{"formula": "β-BiI", "case": "(100) in-plane biaxial strain of -0.5%", "expt.": "BiI (C2/m): band gap = 0.12 eV (at 316 K, by angle-resolved photoemission, on a single crystal)", "xc": "HSE06@PBE", "calculated band gap [eV]": 1.19}